{"formula": "tetragonal Hf₂N", "sg": "P4₂/mnm", "case": "+1% isotropic strain within the (001) plane", "xc": "PET-OMat-S (machine-learned potential)", "volume [Å³ per atom]": 16}
{"formula": "hexagonal LaY", "sg": "P6̄m2", "xc": "DFT-PBEsol", "volume [Å³ per atom]": 33}
{"formula": "orthorhombic Y₂TaNbO₈", "sg": "C222", "case": "1.5 GPa", "xc": "CHGNet 0.3.0 (machine-learned potential)", "volume [Å³ per atom]": 15}
{"formula": "tetragonal Sr₂HfRuO₆", "sg": "P4/mmm", "case": "+1.5% isotropic strain within the (110) plane", "xc": "DFT-PBE", "volume [Å³ per atom]": 14}
{"formula": "Mn2Fe3Ni5", "sg": "P2/m", "case": "+3% biaxial strain in the (001) plane", "xc": "MACE-MPA-0 (machine-learned potential)", "volume [Å³ per atom]": 12}
{"formula": "colquiriite-type LiCaVF₆", "xc": "PBE+U", "volume [Å³ per atom]": 13}
{"formula": "hexagonal SiC", "sg": "P6₃/mmc", "xc": "r²SCAN+D3(BJ)", "volume [Å³ per atom]": 16, "lab value": "SiC (R3m): volume 10.35 Å³/atom (diffraction)"}
{"formula": "cubic ordered Cd₀.₇₅Zn₀.₂₅S", "sg": "P4̄3m", "xc": "CHGNet 0.3.0 (machine-learned potential)", "volume [Å³ per atom]": 25}
{"formula": "rhombohedral CdSiN₂", "sg": "R3m", "xc": "DFT-PBE", "volume [Å³ per atom]": 13}
{"formula": "wolframite InNbO₄", "xc": "DFT-PBEsol", "volume [Å³ per atom]": 12, "lab value": "volume 11.96 Å³/atom (diffraction)"}
{"formula": "Mo4SSe7", "sg": "P3m1", "xc": "PBE+D3(BJ)", "volume [Å³ per atom]": 19}
{"formula": "trigonal ordered HgS₀.₅Se₀.₅", "sg": "P3m1", "xc": "DFT-PBE", "volume [Å³ per atom]": 29}
{"formula": "tetragonal RuNiAl₂", "sg": "P4/mmm", "xc": "RPBE", "volume [Å³ per atom]": 13}
{"formula": "Pb3Bi2", "sg": "P-3m1", "xc": "DFT-PBEsol", "volume [Å³ per atom]": 36}
{"formula": "monoclinic Cu₇Zn", "sg": "P2/m", "case": "under uniaxial strain of -2% in the [100] direction", "xc": "MACE-MPA-0 (machine-learned potential)", "volume [Å³ per atom]": 12}
{"formula": "monoclinic Pt₃NiSi₄", "sg": "Pm", "case": "-2% isotropic strain within the (001) plane", "xc": "PET-OMAD-S (machine-learned potential)", "volume [Å³ per atom]": 14}